Simulation summary

## silver
DFT-PBE results
average Fermi velocity: 13.88 10⁵ m/s
GH: 27.63 GPa
Hill-averaged Young's modulus: 75.34 GPa
C11: 111.9 GPa
C12: 82.13 GPa
C44: 41.79 GPa
expt.: shear modulus 27 GPa, Young's modulus 79 GPa (polycrystal, 291 K, worked, static or longitudinal vibrations), C11 124 GPa (A1, single crystal, 298 K, adiabatic), C12 91.5 GPa (single crystal, 293 K, ultrasonic), C44 46.1 GPa (single crystal)

## NbAlN2 (niobium aluminum nitride) [P-3m1]
DFT-PBEsol results
remark: doubtful
average Fermi velocity: 4.419 10⁵ m/s

## L12 Al3Lu, (001)-plane biaxial strain: +2%, cell clamped out of plane
WC results
remark: doubtful
average Fermi velocity: 6.836 10⁵ m/s

## L12 Pd3Ti
DFT-PBE results
average Fermi velocity: 2.516 10⁵ m/s

## AuCu3-type ScIn3 [Pm-3m]
DFT-r2SCAN results
remark: doubtful
average Fermi velocity: 6.054 10⁵ m/s

## gold [Im-3m]
DFT-PBE results
average Fermi velocity: 14.04 10⁵ m/s
C11: 133.9 GPa
C12: 143.2 GPa
C44: 56.20 GPa

## selenium [Pbam]
PBE+D3(BJ) results
remark: doubtful
average Fermi velocity: 11.59 10⁵ m/s

## CsCl-type AlIr
DFT-PBEsol results
average Fermi velocity: 4.607 10⁵ m/s

## GdZn2 intermetallic [P6/mmm], at a pressure of 3 GPa
DFT-PBE results
average Fermi velocity: 4.666 10⁵ m/s
spin polarization near the Fermi level: 16.15 %
largest local magnetic moment (spin contribution): 7.382 Bohr magnetons

## MoAl intermetallic [Cmmm], uniaxially strained by +4.5% along [100], zero transverse strain
DFT (LDA) results
remark: doubtful
average Fermi velocity: 5.682 10⁵ m/s

## PtSTe [R3m]
r2SCAN+rVV10 results
average Fermi velocity: 3.948 10⁵ m/s

## MnTe [P63/mmc]
DFT-PBEsol results
average Fermi velocity: 3.128 10⁵ m/s
GH: 27.90 GPa
Hill-averaged Young's modulus: 67.40 GPa
largest local magnetic moment (spin contribution): 3.575 Bohr magnetons
longitudinal wave speed cL in a polycrystal: 3.248 km/s
transverse wave speed cT in a polycrystalline solid: 1.972 km/s
expt.: ordered moment 4.62 μB (for Mn, at 2 K, by neutron diffraction, on a single crystal); MnTe (F-43m): Young's modulus 34 GPa (film, nanoindentation on the); MnTe (hexagonal, P63/mmc): longitudinal speed of sound 3.32 km/s (306 K, in 40 kOe magnetic field), transverse speed of sound 1.73 km/s (321 K, in 40 kOe magnetic field)